First-principles data

[HSE06] tetragonal BeInAlTe4 (#82): calculated band gap Eg = 1.45 eV
[r²SCAN] cubic Hf2IrRh (#225): density = 15.64 g cm⁻³, average nearest-neighbour interatomic distance = 2.822 Å, unit-cell parameter a = 6.518 Å, average Hf-site bond length (8 nearest neighbors) = 2.822 Å
[TASK] hexagonal ScNiGe (#189): mean density of states in a window of roughly ±0.2 eV centred on EF = 0.545 states/eV per atom
[HSE06+D3] rhombohedral selenium (#148), under 2 GPa (remark: without LO-TO splitting): top zone-centre optical mode = 261 1/cm [experiment: Se (P3221) at ambient pressure: highest zone-centre phonon = 237 cm⁻¹ (Raman-active A1 mode)]